Computed values

Task: estimate the PBEsol result for V4AlSe8(001) surface (F-43m) (thickness t = 10.1 Å).
Answer: magnetic moment 0.37 μB per atom

Q: What does r²SCAN give for CoMnS3(100) surface (P21/m) (thickness t = 11.3 Å)?
A: The magnetic moment is 0.80 μB per atom.

Q: What does r²SCAN give for NiAgF2(11-20) surface (R-3m) (thickness t = 4.4 Å)?
A: The magnetic moment is 0.44 μB per atom.

Q: What does mBEEF give for a (10-11) film of Fe3SnGe (about 8 Å thick (on the ordered crystal's own axes))?
A: The magnetic moment is 1.33 μB per atom.

Q: What does LDA give for neptunium monotelluride (NpTe) (Fm-3m)?
A: The magnetic moment is 2.19 μB per atom.

Task: estimate the r²SCAN result for MnSnSb2O8(010) surface (Cmmm) (thickness t = 10.2 Å) (remark: not the ground state).
Answer: magnetic moment 0.41 μB per atom

Q: What does r²SCAN give for CoAg(11-20) surface (P3m1) (thickness t = 6.7 Å)?
A: The magnetic moment is 0.98 μB per atom.

Task: estimate the rVV10 result for a two-dimensional structure of MnNi2S6 (C2/m) (2 layers thick).
Answer: magnetic moment 0.33 μB per atom

Task: estimate the r²SCAN result for Sr2Mn4Si3Ge (Amm2).
Answer: magnetic moment 1.57 μB per atom

Q: What does HSE06 give for NaTbS2(11-20) surface (R-3m) (thickness t = 7.9 Å)?
A: The magnetic moment is 1.50 μB per atom.

Q: What does PBEsol give for the (001) surface of FeB4 (Pnnm) (7.5 Å film)?
A: The magnetic moment is 0.08 μB per atom.

Task: estimate the r²SCAN result for Co2B (I4/mcm).
Answer: magnetic moment 0.88 μB per atom
Measurements on it find a saturation moment per atom of 0.5222 μB (single crystal, easy-axis spontaneous magnetization from Arrott-Belov plots).

Q: What does GAM give for Co2Pt2Cu(010) surface (Imm2) (thickness t = 3.6 Å)?
A: The magnetic moment is 0.97 μB per atom.

Task: estimate the GAM result for the (110) surface of TmVO4 (I41/amd) (5.0 Å film).
Answer: magnetic moment 0.33 μB per atom

Task: estimate the HSE06 result for Co5Pd3(11-20) surface (P3m1) (thickness t = 3.9 Å) (remark: doubtful: the run may have ended in a false, metastable or unconverged electronic or spin state).
Answer: magnetic moment 1.42 μB per atom

Q: What does HSEsol give for Mn3ReO6(010) surface (P21/c) (thickness t = 5.2 Å) (remark: not the ground state)?
A: The magnetic moment is 1.40 μB per atom.

Q: What does PBEsol give for Ti2Cr2C3(001) surface (C2/m) (thickness t = 14.4 Å)?
A: The magnetic moment is 0.15 μB per atom.

Q: What does PBEsol give for Fe5Ni (P-1) (remark: doubtful: it relaxed to a cell whose proportions differ from the given one's by over 8%)?
A: The magnetic moment is 2.19 μB per atom.

Q: What does HSEsol give for Ni2Cu(001) surface (C2/c) (thickness t = 6.1 Å) (remark: doubtful: the cells may be in different spin or electronic states, so their differences needn't come from the stated change)?
A: The magnetic moment is 0.59 μB per atom.

Q: What does LDA give for NiCu(10-11) surface (R-3m) (thickness t = 6.4 Å)?
A: The magnetic moment is 0.25 μB per atom.

Task: estimate the HISS result for a (100) thin film of In8Se (thickness ~11 Å, Fe replacing the outermost In atoms).
Answer: magnetic moment 0.69 μB per atom

Task: estimate the r²SCAN result for YTi2Ga2(100) surface (I4/mmm) (thickness t = 8.0 Å).
Answer: magnetic moment 0.56 μB per atom

Q: What does HSE06 give for Mn2Pt10AsP (I4/mmm)?
A: The magnetic moment is 0.70 μB per atom.

Task: estimate the LDA result for UBiTe(001) surface (P4/nmm) (thickness t = 8.9 Å).
Answer: magnetic moment 0.86 μB per atom